DFT (PBEsol) gives orthorhombic BiMoN3 (space group Ama2, #40) (+1% uniaxial strain along [100]) a V/N of 15.4 Å3/atom.

AM05 gives rhombohedral PbRhF6 (space group R-3m, #166) (on the lattice of BaRhF6) a near-Fermi-level density of states (DOS, window half-width ≈ 0.2 eV) of 0.792 states/eV per atom.

DFT (r2SCAN) gives orthorhombic TiMnFePt (space group Pmmm, #47) (-1.2% uniaxial strain along [001]) (remark: doubtful) a net magnetic moment μ of 1.23 Bohr magnetons per atom.

DFT (PBEsol) gives orthorhombic TaWIr3Co3 (space group Amm2, #38) (at 10 GPa) a net magnetic moment μ of 0.00 Bohr magnetons per atom.

Experiment gives SnO (P4/nmm) a band gap of 0.7 eV. TASK predicts that orthorhombic SnO (space group Pnma, #62) has a theoretical electronic band gap of 2.52 eV.

optB88-vdW+SOC gives Y2PdAu3Ga4 (space group P-4m2) a near-Fermi-level density of states (DOS, window half-width ≈ 0.2 eV) of 0.485 states/eV per atom.

DFT (r2SCAN) gives tetragonal YCoGa5 (space group P4/mmm, #123) a near-Fermi-level density of states (DOS, window half-width ≈ 0.2 eV) of 0.252 states/eV per atom.

r2SCANh gives beta-CsPbBr3 (-1% uniaxial strain along [100]) a theoretical electronic band gap of 2.70 eV.

TASK gives rhombohedral B4Al3NAs6 (space group R3m, #160) a near-Fermi-level density of states (DOS, window half-width ≈ 0.4 eV) of 0.056 states/eV per atom.

DFT (PBE) gives monoclinic V6Fe11B5 (space group C2/m, #12) a V/N of 10.3 Å3/atom.

MACE-MPA-0 (machine-learned potential) predicts that tetragonal BaAuZn2Ge (space group I4mm, #107) has a bulk modulus of 58 GPa.

HSE06+D3(BJ) gives monoclinic C8H4N2S2 (space group P21/c, #14) (at 4 GPa) a CBM effective mass of 3.76 mₑ.